At the DFT-r2SCAN level, murashkoite (FeP) shows a maximum local magnetic moment of 1.17 Bohr magnetons, a saturation magnetic polarisation J_s of 0.00 T, a magnitude of the spin polarisation P at the Fermi energy of 0.00 % and a ferromagnetic stabilization energy relative to the lowest competing magnetic order of -74 meV per magnetic atom. Measurements on it find an ordered moment of 0.46 μB (MnP-type orthorhombic, helimagnetic, for Fe, neutron diffraction).
According to DFT-r2SCAN, O8 Ra3 Si2 Sr1 in P3̄m1 (remark: the crystal is unstable) has a decomposition energy for loss of solid SiO₂ of 1.58 eV per formula unit of SiO₂.
According to DFT-r2SCAN, the Si1 Ta2 W1(001) surface in P4₂/nbc has a surface energy per unit area of 2.93 J/m².
According to DFT-r2SCAN, Be3AlN3 in P63/mmc has a magnetic moment of 0.00 μB/atom.
At the r2SCAN+rVV10 level, the (101) surface of Zn4P2S in P43212 shows a surface energy per unit area of 0.75 J/m².
At the r2SCAN+rVV10 level, As4 Ge1 Sn2 in R3̄ shows a magnetic moment of 0.00 μB/atom.
According to r2SCAN+rVV10, Ge2 S6 Te1 in C2 has a density of 3.33 g/cc, a formation energy ΔE_cp relative to the most competing phases of 38 meV per atom and a cohesion energy of 3.46 eV atom⁻¹.
At the DFT-r2SCAN level, Au7 Bi1 Cr1 in P2/m shows a density of 15.86 g/cc, a formation energy ΔE_cp relative to the most competing phases of 17 meV per atom, a cohesion energy of 3.33 eV atom⁻¹ and a total density of states (TDOS) at E_F of 0.31 per eV per atom.
According to r2SCAN+U+rVV10, Bi1 Ni1 O6 Y2 in P1 has a formation energy ΔE_cp relative to the most competing phases of 77 meV per atom.
At the PBEsol+DMFT at 600 K with a fixed double counting, paramagnetic level, Cu1 Li1 N4 Ni2 Sr4 in Fmmm shows a DMFT bandgap E_g in the PM phase of 0.0 eV, a DMFT mass enhancement of 1.70, a DMFT Sommerfeld coefficient per mole of formula units of 11.9 mJ/(mol K²), a maximum instantaneous local moment along a single axis (DMFT) of 1.08 Bohr magnetons and a maximum persistent local moment μ_loc (one Cartesian component, paramagnetic DMFT) of 0.30 Bohr magnetons.
According to r2SCANh, Cl2 Ga2 O3 Sr1 in P3̄ has a computed bandgap energy of 3.92 eV.
According to DFT-r2SCAN, the F1 Mo1 O4 Sc1(001) surface in P4/nmm has a surface energy per unit area of 0.44 J/m².
At the DFT-r2SCAN level, Mn4AlSnGe in C2/m shows an average volume per atom of 16.1 Å³ per atom.
At the DFT-r2SCAN level, B6 Ba1 in Pm3̄m shows an average volume per atom of 11.1 Å³ per atom. Experiment gives it a volume of 11.11 Å³/atom (diffraction).
At the r2SCAN+rVV10 level, O7 Ti2 W1 in P2₁ shows an E_f of -2.92 eV atom⁻¹.
According to r2SCAN+rVV10, NbCo2As3 in P-6m2 has a density of 8.17 g/cc, a formation energy ΔE_cp relative to the most competing phases of 32 meV per atom, a cohesion energy of 4.72 eV atom⁻¹ and a total density of states (TDOS) at E_F of 0.55 per eV per atom.
At the r2SCAN+DMFT at 600 K with a fixed double counting, paramagnetic level, Cr1 Ni3 in I4/mmm (double counting: fixed, bands: r2scan, kelvin: 600) shows a DMFT bandgap E_g in the PM phase of 0.0 eV, a maximum persistent local moment μ_loc (one Cartesian component, paramagnetic DMFT) of 1.50 Bohr magnetons and a maximum instantaneous local moment along a single axis (DMFT) of 2.52 Bohr magnetons.
According to r2SCAN+U, Cu5 Mn1 O13 Sc6 in P6̄m2 has a density of 4.51 g/cc and a formation energy ΔE_cp relative to the most competing phases of 21 meV per atom.
According to DFT-r2SCAN, Ba4 Co1 Fe1 N4 in Pnma has an average volume per atom of 21.6 Å³ per atom.
According to r2SCAN+rVV10, Li4 Mn1 S9 Ta3 Ti1 in R3m has an E_f of -1.44 eV atom⁻¹.
At the r2SCAN+rVV10 level, Al2 Fe1 Te6 Zn1 in P1 shows an E_f of -0.36 eV atom⁻¹.
At the r2SCAN+rVV10 level, Mg4 O5 Sn1 in P2₁/c shows a magnetic moment of 0.00 μB/atom.
At the r2SCAN+U level, FeTiB2O6 in P1 shows an average volume per atom of 10.5 Å³ per atom.
According to DFT-HSE06, B21 C2 in C2/m has a computed E_g (direct) of 1.82 eV.